DFT results

Calculations on Au2Ba (P6/mmm, #191) with PBEsol yield an a-axis lattice constant of 4.816 Å, a unit-cell edge length c of 4.109 Å, a theoretical density of 10.69 g/cm3, a mean distance to the closest neighbouring atom of 3.006 Å and a minimum distance between any two atoms of 2.780 Å. As measured, Au2Ba (P6/mmm) has a = 4.804, c = 4.119 Å.
Calculations on the (101) surface of theta-Al2Cu (I4/mcm) (5.6 Å film) with PBE yield an E_vac − E_F of 4.41 eV.
With HSE06, we obtain for AlMgO4Sc (R3m, #160) a calculated E_g^dir of 5.915 eV.
With PBE, we obtain for GeLi2O6W (R-3, #148) an elastic constant C13 of 106.4 GPa, an elastic constant C33 of 316.8 GPa, an elastic constant C44 of 117.8 GPa, a Poisson's ratio (Voigt–Reuss–Hill average) of 0.224, a longitudinal sound velocity v_l (polycrystalline) of 7.012 km s⁻¹ and a transverse sound velocity v_t of the polycrystalline aggregate of 4.180 km s⁻¹.
Calculations on a (001)-oriented slab of Co2Fe (t_film ≈ 8 Å, surface ∥ parent {0001}_hex, Ru replacing the outermost Fe) with PBEsol yield a calculated E_gap of 0.00 eV.
With HSE06, we obtain for the (110) surface of zinc-blende mercury(II) selenide (F-43m, #216) (d_slab = 17.4 Å) a calculated E_gap of 0.73 eV. Experimentally, bulk HgSe (F-43m) has a band gap of 0.0 eV (zero-gap material).
With r2SCAN+D3(BJ), we obtain for the (11-20) surface of ordered NaLiTe0.5Se0.5 (R3m, #160) (d_slab = 4.7 Å) (remark: doubtful: it includes the strain energy of another functional's geometry) a surface energy per unit area of 0.36 J/m^2.
With PBEsol, we obtain for fcc Ir (Fm-3m) a density of states within about 0.4 eV of the Fermi energy of 0.942 states/eV per atom, an orientationally averaged unscreened plasma frequency of 10.68 eV and an orientation-averaged ρλ product of 3.679 10⁻¹⁶ Ω m². In the lab, Ir (Fm-3m) shows a product of resistivity and mean free path of 3.8 10⁻¹⁶ Ω m² (film, 295 K, by Fuchs' model, Fuchs-Sondheimer fit of resistivity against thickness).